Gd-substituted polar orthorhombic Hf₀.₅Zr₀.₅O₂ with Gd on 6.25% of cation sites and 1.56% of the O sites vacant to compensate it, (111)-oriented film at +3% biaxial strain, single Hf₁₅Zr₁₅Gd₂O₆₃ special quasirandom structure by DFT (LDA) (remark: not checked against measurements) -> a-axis length 5.266 Å, lattice constant b 5.082 Å, unit-cell parameter c 5.091 Å
Ca-substituted polar orthorhombic HfO₂ with Ca on 3.12% of cation sites and 1.56% of the O sites vacant to compensate it, (001)-oriented film at -1% biaxial strain, single Hf₃₁CaO₆₃ special quasirandom structure by r2SCAN+rVV10 (remark: not checked against measurements) -> a-axis length 5.183 Å, lattice constant b 4.971 Å, unit-cell parameter c 5.096 Å
perovskite SrTiO₃:Zr (1 Zr_Ti per 4 f.u.), (111) film clamped to the lattice of SrRuO3, space group P1, pseudocubic axes a ≤ b ≤ c by DFT (LDA) (remark: not checked against measurements; for one orientation of the dopants) -> unit-cell dimension a 3.870 Å, lattice parameter b 3.885 Å, c-axis length 3.918 Å, formula-unit volume 58.89 Å³, average bond angle at the anions bridging octahedra 165.2 °, max. cell-angle deviation from 90° 1.1 °
AlN in the NaCl (B1) structure containing 8.33% calcium and 4.17% vanadium on the metal sites, stress-free, Al₄₂Ca₄V₂N₄₈ SQS supercell, one configuration by DFT-r2SCAN (remark: not checked against measurements) -> a-axis length 4.128 Å
perovskite SrTiO₃:Zr (5 Zr_Ti per 8 f.u.), one quasirandom arrangement, vanishing stress tensor, sp. gr. P1, pseudocubic directions labeled so that a ≤ b ≤ c by DFT (LDA) (remark: not checked against measurements) -> unit-cell dimension a 3.977 Å, lattice parameter b 3.986 Å, c-axis length 3.989 Å, formula-unit volume 63.24 Å³, average bond angle at the anions bridging octahedra 159.2 °, max. cell-angle deviation from 90° 0.1 °
Pca2₁ Hf₀.₅Zr₀.₅O₂ with 9.38% Ce on the cation sites, stress-free, Zr₁₅Hf₁₄Ce₃O₆₄ SQS supercell, one configuration by DFT-PBEsol -> a-axis length 5.268 Å, lattice constant b 5.075 Å, unit-cell parameter c 5.102 Å
layered hexagonal (held flat) AlN with La on 8.33% of the cation sites, clamped to the wurtzite phase's (0001) plane at -3% biaxial strain, one quasi-random Al44La4N48 cell by DFT-PBEsol (remark: not checked against measurements) -> a-axis length 3.091 Å, unit-cell parameter c 5.423 Å
wurtzite AlN doped with 33.3% Y on the cation sites, (0001)-oriented film at +2% biaxial strain, single Al₃₂Y₁₆N₄₈ special quasirandom structure by DFT (LDA) (remark: not checked against measurements) -> a-axis length 3.391 Å, unit-cell parameter c 4.989 Å
rutile TiO2 with 1 Sn for Ti in 8 formula units, (110) film clamped to the lattice of MoO2, space group Cm, the ideal rutile cell's axes a ≤ b by DFT-PBEsol (remark: not checked against measurements) -> unit-cell dimension a 4.776 Å, lattice parameter b 4.776 Å, c-axis length 2.773 Å, formula-unit volume 31.61 Å³, max. cell-angle deviation from 90° 2.0 °
wurtzite GaN with Nd on 8.33% of the cation sites, stress-free, one quasi-random Ga44Nd4N48 cell by DFT (LDA) (remark: not checked against measurements) -> a-axis length 3.217 Å, unit-cell parameter c 5.196 Å
polar orthorhombic (Pca21) Hf0.5Zr0.5O2 with Ce on 6.25% of the cation sites, (111) film at -1% biaxial strain, one quasi-random Hf15Zr15Ce2O64 cell by DFT-r2SCAN (remark: not checked against measurements) -> a-axis length 5.256 Å, lattice constant b 5.066 Å, unit-cell parameter c 5.095 Å
Sr-doped, O-deficient anatase TiO₂ (1 Sr_Ti + 1 V_O in 16 f.u.), most favorable arrangement found, cell and ions relaxed, space group Pm, axes referred to ideal anatase, a ≤ b by r2SCAN+rVV10 (remark: not checked against measurements) -> unit-cell dimension a 3.757 Å, lattice parameter b 3.784 Å, c-axis length 10.022 Å, formula-unit volume 35.63 Å³, max. cell-angle deviation from 90° 0.3 °
Heusler AlNbRu₂ by DFT-PBEsol -> unit cell dimension a 6.125 Å; vs observed: a = 6.15 Å (295 K, powder X-ray diffraction)
wurtzite Al0.75Sc0.25N with Si on 12.5% of the cation sites and compensating vacancies on 4.17% of the cation sites, stress-free, one quasi-random Al28Sc12Si6N48 cell by DFT-r2SCAN (remark: not checked against measurements) -> a-axis length 3.227 Å, unit-cell parameter c 4.928 Å
rock salt GaN with Lu on 50% of the cation sites, stress-free, one quasi-random Ga24Lu24N48 cell by DFT-PBEsol (remark: not checked against measurements) -> a-axis length 4.543 Å
trigonal Al₃Cu₂ [P3̄m1] by DFT-r2SCAN -> unit cell dimension a 4.102 Å, c-axis length 4.991 Å; vs observed: a = 4.106, c = 5.094 Å (powder)
wurtzite GaN with Li on 12.5% of the cation sites and Ti on 25% of the cation sites, stress-free, one quasi-random Ga30Ti12Li6N48 cell by DFT-HSE06 (remark: not checked against measurements) -> a-axis length 3.235 Å, unit-cell parameter c 5.102 Å
rutile TiO₂ with 2 Ti replaced by Sc and 1 oxygen vacancy in a supercell of 8 formula units, epitaxial (001) film at -2% biaxial strain, lowest in energy of the configurations tested, Imm2, referred to ideal rutile axes, a ≤ b by DFT-PBEsol (remark: not checked against measurements) -> unit-cell dimension a 4.557 Å, lattice parameter b 4.557 Å, c-axis length 3.089 Å, formula-unit volume 32.00 Å³, max. cell-angle deviation from 90° 3.8 °
cubic rocksalt (B1) AlN with 25% indium substitution on the cation sublattice, stress-free, Al₃₆In₁₂N₄₈ SQS supercell, one configuration by DFT-r2SCAN (remark: not checked against measurements) -> a-axis length 4.228 Å
Hf₀.₅Zr₀.₅O₂ in space group Pca2₁ (No. 29), (011)-oriented film at +2% biaxial strain, single Hf₁₆Zr₁₆O₆₄ special quasirandom structure by DFT-PBEsol (remark: not checked against measurements) -> a-axis length 5.347 Å, lattice constant b 5.039 Å, unit-cell parameter c 5.074 Å
Ca-Si co-doped wurtzite AlN with 8.33% Ca and 8.33% Si on the cation sites, (0001)-oriented film at -2% biaxial strain, single Al₄₀Ca₄Si₄N₄₈ special quasirandom structure by r2SCAN+rVV10 (remark: not checked against measurements) -> a-axis length 3.078 Å, unit-cell parameter c 5.099 Å
wurtzite Al₀.₆₇Sc₀.₃₃N doped with 2.08% In on the cation sites, stress-free, Al₃₁Sc₁₆InN₄₈ SQS supercell, one configuration by DFT (LDA) (remark: not checked against measurements) -> a-axis length 3.252 Å, unit-cell parameter c 4.941 Å
layered hexagonal Al₀.₇₅Sc₀.₂₅N alloyed with La (16.7% of the cation sublattice), flat layers imposed, on a wurtzite-phase (0001) template at -2% epitaxial strain, single quasirandom Al₂₈Sc₁₂La₈N₄₈ supercell by DFT-PBEsol (remark: not checked against measurements) -> a-axis length 3.300 Å, unit-cell parameter c 5.328 Å
rutile phase of TiO₂, (101) film strained 50% of the way to the lattice of WO2, space group P1, the ideal rutile cell's axes by DFT-PBEsol (remark: not checked against measurements) -> unit-cell dimension a 4.620 Å, lattice parameter b 4.742 Å, c-axis length 2.924 Å, formula-unit volume 32.02 Å³, max. cell-angle deviation from 90° 1.5 °
Mg-W co-doped wurtzite AlN with 25% Mg and 8.33% W on the cation sites, stress-free, Al₃₂Mg₁₂W₄N₄₈ SQS supercell, one configuration by DFT-r2SCAN (remark: not checked against measurements) -> a-axis length 3.210 Å, unit-cell parameter c 5.051 Å
substoichiometric polar Pca2_1 HfO₂ with uncompensated oxygen vacancies occupying 1.56% of the O sublattice, film orientation: (111), biaxial strain: -2%, cell: Hf₃₂O₆₃ by r2SCAN+rVV10 (remark: not checked against measurements) -> a-axis length 5.180 Å, lattice constant b 4.979 Å, unit-cell parameter c 5.002 Å
Zn-Si co-doped wurtzite AlN with 16.7% Zn and 16.7% Si on the cation sites, (0001)-oriented film at +1% biaxial strain, single Al₃₂Zn₈Si₈N₄₈ special quasirandom structure by DFT (LDA) (remark: not checked against measurements) -> a-axis length 3.110 Å, unit-cell parameter c 4.938 Å
wurtzite AlN doped with 66.7% Ga on the cation sites, stress-free, Ga₃₂Al₁₆N₄₈ SQS supercell, one configuration by r2SCAN+rVV10 -> a-axis length 3.151 Å, unit-cell parameter c 5.114 Å
Sr-Ti co-doped wurtzite GaN with 12.5% Sr and 12.5% Ti on the cation sites, stress-free, Ga₃₆Sr₆Ti₆N₄₈ SQS supercell, one configuration by DFT (LDA) (remark: not checked against measurements) -> a-axis length 3.266 Å, unit-cell parameter c 5.227 Å
polar orthorhombic (Pca21) Hf0.5Zr0.5O2 with La on 6.25% of the cation sites, Sc on 6.25% of the cation sites and compensating vacancies on 3.12% of the O sites, stress-free, one quasi-random Hf14Zr14La2Sc2O62 cell by DFT-PBEsol (remark: not checked against measurements; the polar phase is strongly distorted) -> a-axis length 5.225 Å, lattice constant b 5.075 Å, unit-cell parameter c 5.119 Å
polar orthorhombic (Pca21) Hf0.5Zr0.5O2 with Yb on 18.8% of the cation sites and compensating vacancies on 4.69% of the O sites, stress-free, one quasi-random Hf13Zr13Yb6O61 cell by r2SCAN+rVV10 (remark: not checked against measurements; the polar phase is strongly distorted) -> a-axis length 5.240 Å, lattice constant b 5.084 Å, unit-cell parameter c 5.125 Å
layered hexagonal GaN alloyed with Sc (41.7% of the cation sublattice), flat layers imposed, on a wurtzite-phase (0001) template at +3% epitaxial strain, single quasirandom Ga₂₈Sc₂₀N₄₈ supercell by DFT-r2SCAN (remark: not checked against measurements) -> a-axis length 3.437 Å, unit-cell parameter c 4.620 Å